hybrid DFT (HSE06) run on GeAs2Te4 (Cm, #8) finished: calculated smallest direct gap = 0.70 eV
DFT (r2SCAN) run on Zn4TeO7 (F-43m) finished: mean atomic volume = 13 Å³/atom
revTPSS run on Mo6V2Ti (P-31m, #162) finished: mean atomic volume = 15 Å³/atom
DFT (r2SCAN) run on Ta3LaO6 (P6_3/mcm, #193) finished: shear modulus G = 100 GPa, elastic modulus = 252 GPa
r2SCAN+rVV10 run on ZnCu2GeTe4 (I-42m, #121) finished: visible light transmittance of a film 10 nm thick = 51 %, localized surface plasmon resonance quality factor −ε_1/ε_2 at 633 nm = 0.00, R at 633 nm = 29 %, polarised reflectance contrast ΔR at 633 nm = 0 points
DFT (r2SCAN) run on ZrNaSe2 (I4_1/amd, #141) finished: mean atomic volume = 22 Å³/atom
isotropic Eliashberg theory in r2SCAN run on ZrRhSn (F-43m) finished: superconducting critical temperature T_c from the isotropic Eliashberg equations = 10.8 K
r2SCANh run on LaAgTi2O6 (P2/c) finished: magnetization M = 0.0 μ_B/atom
a fit to the RPA's screening (on r2SCAN's bands) run on Ta4K3RbO12 (Im-3m, #229) finished: screening parameter μ = 1.40 Å⁻¹
r2SCAN+rVV10 run on Sr2Ba2AsPH2 (P2_1/m, #11) finished: magnetization M = 0.0 μ_B/atom
Boltzmann equation in PET-MAD, on a structure that the potential relaxed and DFT didn't run on Ga3LiN3H (P3m1, #156), temperature: 300 finished: mean lattice thermal conductivity κ_L at 300 K (BTE, machine learning potential) = 19.38 W m-1 K-1, isotopically pure mean κ_L at 300 K (MLIP, BTE) = 20.22 W m-1 K-1, mode-averaged relative phonon linewidth ⟨Γ/ω⟩ (MLFF + BTE, 300 K) = 1.34 %, fractional contribution of the wave-like channel to κ_ph at T = 300 K from the BTE using a machine-learning potential (MLP) = 0.85 %, 4ph share of the total scattering rate of heat-carrying phonons at 300 K (phonon BTE with an ML potential) = 12.4 %, mean free path above which phonons carry half of the heat at 300 K (Boltzmann transport, machine-learned potential) = 57.2 nm
Boltzmann equation in PET-MAD, on a structure that the potential relaxed and DFT didn't run on SnSe2 (Fd-3m), temperature: 300 finished: fractional contribution of the wave-like channel to κ_ph at T = 300 K from the BTE using a machine-learning potential (MLP) = 7.00 %, 4ph share of the total scattering rate of heat-carrying phonons at 300 K (phonon BTE with an ML potential) = 4.0 %, mean free path above which phonons carry half of the heat at 300 K (Boltzmann transport, machine-learned potential) = 54.3 nm, aa component of the lattice thermal conductivity tensor at 300 K (phonon Boltzmann equation, ML interatomic potential) = 3.58 W m-1 K-1, κ_L along b at 300 K (BTE, MLIP) = 3.58 W m-1 K-1, phonon thermal conductivity along the c axis at 300 K from the BTE with an ML potential = 3.58 W m-1 K-1 [observed: SnSe2 (P-3m1): thermal conductivity = 6.9 W/(m K) (single crystal, in the basal plane, 300 K, laser flash), thermal conductivity = 0.9 W/(m K) (single crystal, along c, 300 K, laser flash)]
DFT (r2SCAN) run on RhScSrO4 (Pnma, #62) finished: shear modulus G = 92 GPa, elastic modulus = 234 GPa
DFT (r2SCAN) run on La2CaBaO2F6 (P4mm, #99) finished: magnetization M = 0.0 μ_B/atom
DFT (r2SCAN) run on Li3Zn5Al3 (P3m1) finished: square root of the Fermi-surface average of v_F² = 8.18 10⁵ m/s, ω_p (E ∥ a) = 6.67 eV, plasma frequency ω_p along b = 6.67 eV, plasma frequency along the c axis = 4.98 eV
GW (G₀W₀@r2SCAN) run on Bi2In2RbCs5As2 (C2/m, #12), start: r²SCAN finished: calculated E_g = 1.2 eV